Y2S2Se [Immm] by LDA → atomic volume 25.7 A^3/atom
Lu2Sc2In2O [Fmmm] by SevenNet-0 (machine-learned potential) (remark: doubtful: it relaxed to a cell whose proportions differ from the given one's by over 8%) → atomic volume 22.4 A^3/atom
Cu6SbAsSe8 [Amm2] by PBEsol → atomic volume 21.8 A^3/atom
InGaAl4P2Sb4 [Cm] by PBEsol → atomic volume 26.7 A^3/atom
Cu2Zn3 [Fdd2] by PET-OMAD-S (machine-learned potential) → atomic volume 12.6 A^3/atom
NaSmSe2 [R-3m] by PET-OMat-S (machine-learned potential) → atomic volume 27.2 A^3/atom
Cd5SSe4 [Cm] by Stillinger-Weber (force field) → atomic volume 27.1 A^3/atom
Sc2V3O8 [C2/m] by r2SCAN → atomic volume 10.8 A^3/atom
PtAuCuIn [I-4m2] by PET-OMat-S (machine-learned potential) → atomic volume 16.5 A^3/atom
Ru2Co4NiPtAl8 [I4/mmm] by PBEsol → atomic volume 12.3 A^3/atom
LaSbO2Te [I4mm] by HSE06 → atomic volume 20.1 A^3/atom
Mo5WSi2 [P-4m2] by r²SCAN-L → atomic volume 14.8 A^3/atom
rock-salt YSb [Fm-3m] by PET-OMat-S (machine-learned potential) → atomic volume 29.9 A^3/atom [lab value: volume = 29.28 Å³/atom (diffraction)]
Co2CuAg3Al4 [Amm2] by r2SCAN → atomic volume 14.9 A^3/atom
Au4Sn2Bi3 [C2/m] by PET-OMat-S (machine-learned potential) (remark: doubtful: it relaxed to a cell whose proportions differ from the given one's by over 8%) → atomic volume 25.7 A^3/atom
MgTiNi2Bi2 [I-42d] by r2SCAN → atomic volume 19.0 A^3/atom
TiVSi4 [C2/m] by PBEsol → atomic volume 13.3 A^3/atom
LaCoNiGa5 [Imm2] by r²SCAN+rVV10 → atomic volume 16.6 A^3/atom
Ta4GaAlC2 [Amm2] by PET-OMAD-S (machine-learned potential) → atomic volume 14.1 A^3/atom
SrCd2N2 [P-3m1] by N12 → atomic volume 16.4 A^3/atom
CsNa2H2F [Immm] by PET-MAD-S 1.6 (machine-learned potential) (remark: doubtful: it relaxed to a cell whose proportions differ from the given one's by over 8%) → atomic volume 18.4 A^3/atom
AuIn [P63/mmc] by PET-OMat-S (machine-learned potential) → atomic volume 23.6 A^3/atom
La6Ag5Al [Cmmm] by r2SCAN → atomic volume 27.8 A^3/atom
CaCr2B6 [Immm] by r2SCAN → atomic volume 9.1 A^3/atom